* tetragonal HgMg2S5Sn2 (I4/mmm): r2SCAN (remark: doubtful: it includes the strain energy of another functional's geometry) formation enthalpy -0.81 eV per atom
* PtNi (Pmmn): r2SCAN (remark: doubtful: it includes the strain energy of another functional's geometry) formation enthalpy -0.07 eV per atom; vs experiment: PtNi (P4/mmm): formation enthalpy = -19 kJ/mol (298 K, calorimetry)
* orthorhombic Ga2SeTe3Tl2 (Cmcm): PBEsol formation enthalpy -0.40 eV per atom
* rhombohedral AlInO3 (R3c): revTPSS (remark: doubtful: it includes the strain energy of another functional's geometry) formation enthalpy -2.31 eV per atom
* WV3O8 (Cmmm): PBEsol formation enthalpy -2.36 eV per atom
* trigonal Ag5Co4Sn3 (P3m1): PBEsol formation enthalpy 0.17 eV per atom
* half-Heusler NiSiTi: rev-vdW-DF2 (remark: doubtful: it includes the strain energy of another functional's geometry) formation enthalpy -0.77 eV per atom
* orthorhombic C3Ge3Sn4 (Imm2): MACE-MPA-0 (machine-learned potential) (remark: doubtful: it relaxed to a cell whose proportions differ from the given one's by over 8%) formation enthalpy 0.57 eV per atom